DFT results

ZrVSi2 [Pmmm] by DFT-PBE → density 5.284 g/cm³, mean distance to the nearest neighbour 2.652 Å, lattice constant a 3.631 Å, lattice constant b 3.867 Å, lattice constant c 4.439 Å, mean distance from the Zr site to its 12 nearest neighbours 2.821 Å
zinc-blende NbN [F-43m] by DFT-PBEsol → bulk modulus 245 GPa; vs lab value: NbN (hexagonal epsilon, P63/mmc): bulk modulus 373 GPa (ceramic, 300 K, ultrasonic measurements)
BeTeO4 [I-4] by MACE-MPA-0 (machine-learned potential) → shear modulus (Hill average) 19.65 GPa, Young's modulus (Hill average) 47.49 GPa, elastic constant C11 60.39 GPa, elastic constant C12 -10.35 GPa, elastic constant C13 25.97 GPa, elastic constant C33 60.06 GPa
vanadium dioxide [I4_1/amd], at 3 GPa by DFT-PBE → density of states within about 0.2 eV of the Fermi level 0.637 states/eV per atom, spin polarisation near the Fermi level 97.92 %, largest spin moment on one atom 1.073 μB
Mg3CdZn2O6 [P3m1] by DFT-PBE → calculated band gap 0.9 eV
NiCoO2 [R-3m] by DFT-PBE → volume 10 Å³/atom
Co4GeSi3 [R3], (10-10) in-plane biaxial strain of -1% by PET-MAD-S 1.6 (machine-learned potential) → energy relative to the unstrained cell 2.387 meV/atom, mean in-plane stress, positive in tension -3.791 GPa
GeSiO4 [P2], -1.5% uniaxial strain along [001], other dimensions held by DFT-PBEsol → static permittivity 6
KYNiO3 [Imm2] by revPBE → calculated smallest direct gap 0.330 eV
WMoO6 [P4/mmm] by PET-OMAD-S (machine-learned potential) → elastic constant C44 64.14 GPa
Zn2HfSnO6 [P2_1/c], (010) in-plane biaxial strain of +3% by DFT-PBEsol → longest distance from Sn to its first shell of neighbours 2.182 Å, strain normal to the (010) plane -2.358 %
Cu2OSe [C2] by DFT-PBE → density of states within about 0.2 eV of the Fermi level 0.418 states/eV per atom, mean Fermi velocity 4.820 10⁵ m/s
indium monoselenide [I4/mcm] by DFT (r2SCAN) → energy of formation -0.6 eV/atom; vs lab value: InSe (phase not stated): formation enthalpy -118 kJ/mol (298.15 K)
Al3GaS6 [R3] by MACE-MPA-0 (machine-learned potential) (remark: without LO-TO splitting) → top optical phonon 361 cm-1
Co2NiGe6 [P-3m1] by vdW-DF-cx → energy of formation -0.1 eV/atom
YTaO4 [P-4m2] by DFT-PBE → energy of formation -3.1 eV/atom; vs lab value: YTaO4 (M' monoclinic, P2/c): formation enthalpy -2067 kJ/mol (powder, 298 K, oxide melt solution calorimetry with literature oxide enthalpies)
ScInN2 [R-3m], +1.2% biaxial strain in the (0001) plane by DFT-PBEsol → strain normal to the (0001) plane -0.681 %
alpha-mercuric sulfide by GW (G0W0 from PBE) → calculated smallest direct gap 2.014 eV; vs lab value: band gap 2.1 eV (red HgS)
gallium(III) phosphide [R-3m], at 4 GPa by DFT-PBEsol → calculated smallest direct gap 1.216 eV; vs lab value: GaP (phase not stated) at ambient pressure: smallest direct gap 2.76 eV (first direct optical transition)
HgCd2Te3 [P3m1] by DFT-PBEsol → volume 35 Å³/atom
V3Mn [Cmmm], uniaxial [001] strain of +2.4% by DFT-PBE → longest distance from Mn to its first shell of neighbours 2.909 Å, mean transverse strain -0.824 %
In2SbAsSe3Te3, 2D form by HSE06@PBE → electron affinity 4.8 eV
Nb4Ta2C3 [C2/m] by DFT (r2SCAN) → volume 14 Å³/atom
HgZnSe2 [P3m1] by mBJ → mean electron mass 0.11 m_e
TaWS4 [P-6m2] by PBE+D3(BJ) → elastic constant C33 70.72 GPa, elastic constant C44 14.62 GPa
SiGe [P63/mmc] by DFT (LDA) → volume 17 Å³/atom
lanthanum chromium oxide [R-3c] by DFT-PBE → largest spin moment on one atom 2.606 μB; vs lab value: LaCrO3 (Pnma): ordered moment 2.8 μB (for Cr, give or take 0.2)
TlPbBr3 [Pm-3m] by DFT-PBEsol (remark: without LO-TO splitting) → top optical phonon 113 cm-1
TiV3O8 [P2/m], -2.25% biaxial strain in the (001) plane, other dimensions held by DFT-PBEsol → net moment 0.2 μB/atom
MnFe2Co2Ni7 [Pmmm] by DFT (LDA) → density of states within about 0.4 eV of the Fermi level 0.998 states/eV per atom, spin polarisation near the Fermi level -28.88 %, largest spin moment on one atom 2.907 μB
NbTi3O8 [C2/m] by SevenNet-l3i5 (machine-learned potential) → volume 11 Å³/atom
PbZnS2 [R-3m] by r2SCAN+rVV10 (remark: doubtful: the gap is so narrow that the bands may be inverted) → hole mass (harmonic mean over directions) 0.325 m_e